Simulation summary

1. Li₂IrMoO₆ (space group R3̄, No. 148): LDA calculated energy gap 0.00 eV
2. epsilon-TaN (space group P6̄2m, No. 189), -1.5% (101̄0) biaxial strain: LDA calculated energy gap 0.00 eV [lab value: unstrained TaN (ε, hexagonal, P-62m): band gap = 0 eV (a metal, no gap)]
3. TaO₂ (space group I4₁/amd, No. 141), at the lattice parameters of TiO₂: HSE06 calculated energy gap 0.00 eV [lab value: TaO2 (P42/mnm): band gap = 0.3 eV (film, spectroscopic ellipsometry)]
4. Fe₄ZnB₄Si (space group Cmmm, No. 65), in the ferromagnetic phase: PBEsol calculated energy gap 0.00 eV
5. Ru₇Ir₃ (space group P3m1, No. 156), +3.38% shear, axes [112̄0] and [11̄00]: PBEsol calculated energy gap 0.00 eV
6. CaPdCoSb₂ (space group I4̄m2, No. 119), at the lattice parameters of CaPdCoAs₂: PBE calculated energy gap 0.00 eV
7. AgGaOSe (space group R3m, No. 160): PBE calculated energy gap 0.00 eV
8. 3C-SiC (space group F4̄3m, No. 216): RPBE calculated energy gap 1.42 eV [lab value: band gap = 2.3 eV]
9. In2AlN3 (space group Immm): HSEsol calculated energy gap 1.99 eV
10. Ga₅InP₄As₂ (space group Cm, No. 8): HSE06@PBE calculated energy gap 1.59 eV
11. HfNbTi2Si4 (space group Pmmm): SCAN calculated energy gap 0.00 eV
12. FeS, nanosheet, at the lattice parameters of FeSe: PW91 (remark: doubtful) calculated energy gap 0.00 eV
13. BiTeBr (space group P6₃mc, No. 186): HSEsol calculated energy gap 1.63 eV [lab value: BiTeBr (rhombohedral): band gap = 0.62 eV]
14. 3R-MoSe₂, +2% equibiaxial strain in (0001), other strain components zero: HSE06@PBE calculated energy gap 1.16 eV [lab value: MoSe2 (R3m): optical gap = 1.54 eV (nanostructure, 1 layer, photoluminescence)]
15. Sc₂MnGeTe₅ (space group P3m1, No. 156): LDA calculated energy gap 0.00 eV
16. Zr₄C₃N (space group R3̄m, No. 166), -2.25% (0001) biaxial strain: revTPSS calculated energy gap 0.00 eV
17. CrB-type CaSi, -1% strain applied along the [010] axis: PBEsol calculated energy gap 0.00 eV
18. WSSe, nanosheet, in-plane uniaxial ε = +3%, ⊥ shortest lattice translation: PBEsol calculated energy gap 1.57 eV
19. Cd₂Zn₃SeTe₄ (space group R3m, No. 160): r²SCAN calculated energy gap 1.01 eV
20. TaMo₃S₄Se₄ (space group P3m1, No. 156), -2% (0001) biaxial strain: LDA calculated energy gap 0.00 eV
21. wurtzite CdS (space group P63mc): GW (G0W0 from LDA) calculated energy gap 2.03 eV [lab value: band gap = 2.4 eV (bulk)]
22. YTaO₄ (space group P4̄m2, No. 115), at 4.5 GPa: TPSS calculated energy gap 2.43 eV [lab value: YTaO4 (P2/c) at ambient pressure: band gap = 5.1 eV (powder, absorption edge and luminescence excitation)]
23. MgGeN2 (space group P3m1): B3LYP calculated energy gap 1.76 eV [lab value: MgGeN2 (Pna21): band gap = 4.28 eV (film, optical transmittance)]
24. ZnTe (space group F-43m), -1.5% biaxial strain in the (001) plane: LAK calculated energy gap 1.78 eV [lab value: unstrained ZnTe (F-43m): band gap = 2.26 eV]